| Compound | Space group | Case | measured | Functional | Remark | Result |
|---|---|---|---|---|---|---|
| SbInF₆ | R3̄ | -1.5% biaxial strain in the (0001) plane | - | DFT-r2SCAN | doubtful | m_h* (harmonic average over directions) 1.758 m_0 |
| YSc₄GaN₆ | P3m1 | on the lattice of YSc4InN6 | - | evGW0@r2SCAN | - | calculated direct gap E_g,dir 2.235 eV |
| HfCrRuAl | F4̄3m | +1.6% biaxial strain in the (111) plane | - | DFT-r2SCAN | - | maximum local spin moment 3.234 μ_B; strain energy per atom 8.919 meV atom⁻¹; ⟨σ_∥⟩ (tension positive) 5.619 GPa |
| alpha-silver gallate | R3̄m | +2.25% biaxial strain in the (0001) plane | unstrained AgGaO2 (Pna21): volume 13.59 Å³/atom (293 K, diffraction) | TPSSh | - | V/N 12.5 A^3/atom |
| ordered Ta₀.₂₅Nb₀.₇₅S₂ | Imm2 | at 3 GPa | - | GFN1-xTB (tight binding) | - | density of states N(E) averaged over approximately E_F ± 0.4 eV 0.905 states/eV per atom |
| C₂₀H₁₀N₄O₂ | P1̄ | at 4 GPa | - | HSE06+D3(BJ) | - | calculated direct gap E_g,dir 1.698 eV; m_h* (harmonic average over directions) 2.224 m_0 |
| FeIrPdMn | I4̄m2 | - | - | DFT-PBEsol | - | V/N 13.2 A^3/atom |
| KRhS₂ | R3m | - | - | PET-OMAD-S (machine-learned potential) | - | c44 30.76 GPa; VRH Poisson's ratio 0.285; polycrystalline longitudinal sound velocity 5.162 km/s; aggregate shear-wave velocity V_S 2.831 km/s; Debye temperature from elastic wave velocities 348.9 K |
| PuGa₃ | Pm3̄m | - | - | DFT (LDA) | - | aggregate shear-wave velocity V_S 2.493 km/s; Debye temperature from elastic wave velocities 314.5 K |
| VNi | P4/mmm | - | - | MACE-MPA-0 (machine-learned potential) | - | G_VRH 83.83 GPa; Young's modulus (Voigt–Reuss–Hill average) 218.7 GPa; c11 315.4 GPa; c12 109.2 GPa; c13 123.4 GPa; c33 336.3 GPa |
| TiCoNiAl | F4̄3m | - | - | MVS | - | density of states N(E) averaged over approximately E_F ± 0.4 eV 0.467 states/eV per atom; spin polarization near E_F -0.83 % |
| CuHg₂AlTe₄ | Pmn2₁ | - | - | mBJ | - | calculated direct gap E_g,dir 0.785 eV |